LDA gives a sheet of orthorhombic GeS (Pnma) (2 layers) a conduction band minimum below the vacuum level of 3.7 eV. Experiment gives GeS (Pnma) an electron affinity of 4.11 eV (photoemission ionisation energy minus band gap).